DFT results

Crystal  Symmetry  System  Functional  Remark  Result  experiment
NiPdPtSi6  Imm2  -  DFT-PBEsol  -  enthalpy of formation -0.40 eV/atom  -
Al2YIn3N6  Cm  -  DFT-PBE  -  average electron effective mass 0.15 m0  -
SrMgO2  R-3m  at 4 GPa  DFT-PBE  -  lattice parameter along the a axis 3.308 angstrom; c-axis lattice parameter 16.38 angstrom; theoretical density 4.620 g/cm^3; mean nearest-neighbour (NN) spacing 2.294 angstrom; average of the 6 shortest interatomic distances from the Mg site 2.234 angstrom  -
ordered Hf0.5Zr0.5O2  C2/m  +0.5% biaxial strain parallel to (010)  DFT-PBE  -  lattice parameter along the a axis 12.02 angstrom; cell parameter along the b axis 3.589 angstrom; c-axis lattice parameter 6.276 angstrom; theoretical density 8.315 g/cm^3; mean nearest-neighbour (NN) spacing 2.207 angstrom; shortest Hf–X distance (X in the first shell) 2.205 angstrom  -
Nd2NiO4  I4/mmm  at 9 GPa  PBE+U  not the ground state; doubtful  D(E) averaged from about 0.2 eV below to about 0.2 eV above EF 0.229 states/eV per atom; electron spin polarization in an energy window around EF -40.70 %  -
HfWS2Se2  P3m1  -  rev-vdW-DF2  -  average volume per atom 21.1 Å³ per atom  -
Na2H3CO4F  P2_1/m  -2% biaxial strain parallel to (010)  DFT-PBEsol  -  average electron effective mass 0.59 m0  -
AlCuTi2  P4/mmm  -  DFT-r2SCAN  -  lattice parameter along the a axis 2.812 angstrom; c-axis lattice parameter 15.24 angstrom; theoretical density 5.132 g/cm^3; mean nearest-neighbour (NN) spacing 2.733 angstrom; shortest Ti–X distance (X in the first shell) 2.683 angstrom; maximum first-shell bond length around titanium 2.836 angstrom  -
TaBiTe4  P2/m  -  PBE+D3(BJ)  -  enthalpy of formation -0.16 eV/atom  -
C54 TiSi2  Fddd  at 3 GPa  DFT-PBE  -  D(E) averaged from about 0.2 eV below to about 0.2 eV above EF 0.362 states/eV per atom  -
ZnGeN2  R3m  -0.8% biaxial strain in the (0001) plane  DFT-PBE  -  average volume per atom 12.0 Å³ per atom  unstrained ZnGeN2 (Pna21): volume 11.40 Å³/atom (diffraction)
ZnMg5O6  Cmmm  at a pressure of 5 GPa  DFT-PBEsol  -  average electron effective mass 0.33 m0  -
AgIn  C2/m  -3.6% biaxial strain in the (001) plane  DFT (LDA)  -  D(E) averaged from about 0.2 eV below to about 0.2 eV above EF 0.297 states/eV per atom; average Fermi velocity 12.34 10⁵ m/s  -
ordered Ga0.5Al1.5O3  R3  +1.8% shear, axes [11-20] and [0001]  DFT-PBE  -  average electron effective mass 0.38 m0  -
GePb3C3Sn  Pmm2  uniaxially strained by -1.5% along [100]  DFT-PBEsol  -  average volume per atom 20.4 Å³ per atom  -
ζ-Ta4C3  R-3m  -  DFT-PBE  -  D(E) averaged from about 0.2 eV below to about 0.2 eV above EF 0.289 states/eV per atom  -